Task: estimate the BEEF-vdW result for PdNiSn2(10-10) [P-3m1] (3.5 Å film).
Answer: N(E) within ~0.2 eV of EF 0.691 states/eV per atom

Task: estimate the r2SCAN+rVV10 result for LiCuRuBr6 [R3].
Answer: net magnetization 0.22 μB/atom

Task: estimate the PBEsol result for a substitutional Ag impurity at the Nb site (AgNb) in NbAu2 [P6/mmm] (1 in 9).
Answer: N(E) within ~0.4 eV of EF 0.402 states/eV per atom

Task: estimate the vdW-DF2 result for a neutral native O interstitial (O_i) in LiLa2FeO6 [R-3] (40-atom cell) (remark: not the ground state).
Answer: total magnetization of the cell 12 Bohr magnetons and largest local spin magnetic moment μ_spin 2.284 Bohr magnetons

Q: What does HSE12+SOC give for YAl(001) [Cmcm] (11.0 Å film)?
A: The workfunction is 3.48 eV.

Q: What does MACE-MPA-0+D3(BJ) (machine-learned potential) give for a substitutional In impurity at the Ga site (InGa) (site 4 of 4) in Ga4Al2P3Sb3 [P3m1] (1 in 12)?
A: The substitution energy is 0.11 eV.

Q: What does HSE03 give for a substitutional N impurity at the O site (NO) (3-fold site) in a sheet of MnTeMoO6 (1 in 24) (remark: not the ground state; doubtful)?
A: The calculated maximum bandgap in the neighbourhood of the Fermi energy is 1.069 eV.

Task: estimate the SCAN+rVV10 result for a substitutional Co impurity at the Nb site (CoNb) in D022 niobium trialuminide (1 in 9) (remark: doubtful: it includes the strain energy of another functional's geometry).
Answer: substitution energy 1.85 eV

Q: What does r2SCAN give for a substitutional Li impurity at the As site (LiAs) in Cu3AsS4 [P-43m] (1 in 8)?
A: The substitution energy is -1.07 eV.

Task: estimate the r2SCAN result for a substitutional Al impurity at the Sb site (AlSb) (site 1 of 2) in Ca8BiSb5 [I-4] (1 in 10).
Answer: N(E) within ~0.4 eV of EF 0.315 states/eV per atom

Q: What does PET-MAD-S 1.6 (machine-learned potential) give for SrAu5Zn [I-4m2] (remark: without LO-TO splitting)?
A: The highest-frequency Γ mode without LO–TO splitting is 171 cm⁻¹.

Task: estimate the GW (G₀W₀@r2SCAN) result for MgTa2O6 (magnesium ditantalate) [P42/mnm].
Answer: calculated maximum bandgap in the neighbourhood of the Fermi energy 4.522 eV and calculated gap between the highest occupied and lowest unoccupied levels 4.522 eV
In experiments on it, the optical gap is 4.28 eV (at an unstated temperature, from the absorption edge in transmission, on a single crystal).

Q: What does PBEsol give for IrSbP [P21/c]?
A: The calculated bandgap energy is 0.94 eV.

Task: estimate the PBEsol result for BaAlGeF(101) [P4/nmm] (3.9 Å film).
Answer: ionization potential (IP) 3.38 eV

Q: What does r2SCAN give for a neutral vacancy on the Ru sublattice (VRu) in RuFe2Ga [F-43m] (32-atom cell)?
A: The N(E) within ~0.4 eV of EF is 0.681 states/eV per atom, the spin polarization near EF is -44.50 %, the total magnetization of the cell is 46.63 Bohr magnetons and the largest local spin magnetic moment μ_spin is 3.086 Bohr magnetons.

Task: estimate the PBEsol result for the (110) surface of Nb5S2 [I4/mmm] (4.7 Å film).
Answer: N(E) within ~0.2 eV of EF 1.112 states/eV per atom

Q: What does rev-vdW-DF2 give for Bi3Sb5O4S8 [Imm2]?
A: The absorption edge at α = 10 μm⁻¹ is 0.993 eV, the R(589 nm) is 47.80 %, the refractive index at 589 nm is 3.608, the k (589 nm) is 2.532, the refractive index at 193 nm is 1.062 and the k (193 nm) is 1.874.

Q: What does r2SCAN give for a substitutional Ga impurity at the Pt site (GaPt) in CrPtPd6 [P4/mmm] (1 in 4)?
A: The substitution energy is -1.71 eV.

Q: What does r2SCAN give for neutral antisite Pd on the vanadium sublattice (Pd_V) in VPd2NiGe2 [P-4m2] (24-atom cell, from the pure elements)?
A: The E_f is -1.01 eV.

Task: estimate the LDA result for a (110)-cut slab of GaO (gallium(II) oxide) (about 9 Å thick, with In for the outermost Ga).
Answer: workfunction 5.00 eV

Task: estimate the BLYP result for TaAu2Cu(110) [P4/mmm] (8.2 Å film).
Answer: workfunction 4.01 eV

Task: estimate the HISS result for Ti6Bi2N [P-3m1].
Answer: N(E) within ~0.2 eV of EF 0.537 states/eV per atom

Q: What does r2SCAN+D3(BJ)-ATM give for a neutral vacancy on the Cl sublattice (VCl) in CsClF2 [C2/m] (32-atom cell)?
A: The total magnetization of the cell is 1 Bohr magnetons and the largest local spin magnetic moment μ_spin is 0.295 Bohr magnetons.

Q: What does HISS give for a neutral vacancy on the As sublattice (VAs) (site 3 of 4) in a sheet of SiAs2 (silicon diarsenide) (48-atom cell) (remark: doubtful)?
A: The calculated maximum bandgap in the neighbourhood of the Fermi energy is 0.879 eV.

Task: estimate the r2SCAN+rVV10 result for a substitutional K impurity at the La site (KLa) (3-fold site) in La5Pt2Sn [Fmmm] (1 in 20).
Answer: N(E) within ~0.4 eV of EF 0.907 states/eV per atom

Q: What does r2SCAN give for neutral antisite Se on the Ag sublattice (SeAg) in SrScAgSSe2 [Cmcm] (36-atom cell)?
A: The calculated maximum bandgap in the neighbourhood of the Fermi energy is 0.840 eV and the calculated gap between the highest occupied and lowest unoccupied levels is 0.164 eV.

Task: estimate the PET-OMAD-S (machine-learned potential) result for CaMgGa2 [Fm-3m].
Answer: incompressibility 43 GPa

Q: What does LDA give for SrCaZn2Si2 [P-3m1]?
A: The N(E) within ~0.2 eV of EF is 0.248 states/eV per atom.

Task: estimate the r2SCAN result for Zn substituting for Al in YGaAl2 [P4/mmm] (1 in 16).
Answer: N(E) within ~0.4 eV of EF 0.312 states/eV per atom

Q: What does vdW-DF3-opt1 give for a (10-11) film of Ta2W3Mo2 (about 11 Å thick (on the ordered crystal's own axes), with Nb for the outermost Ta)?
A: The calculated bandgap energy is 0.00 eV.

Q: What does PET-OMAD-S (machine-learned potential) give for Pt7Ag5 [P2/m]?
A: The isotropic shear modulus μ (Hill approximation) is 53.23 GPa, the Young's modulus (Voigt–Reuss–Hill average) is 146.1 GPa, the Voigt-Reuss-Hill Poisson ratio ν_VRH is 0.373, the speed of sound (longitudinal, polycrystalline) is 3.932 km s⁻¹, the S-wave velocity of the polycrystalline material is 1.772 km s⁻¹ and the elastic-constant Debye temperature TD is 238.3 K.

Task: estimate the HSE06 result for the (010) surface of Ta3Nb2VC6 [C2/m] (9.3 Å film).
Answer: calculated bandgap energy 0.00 eV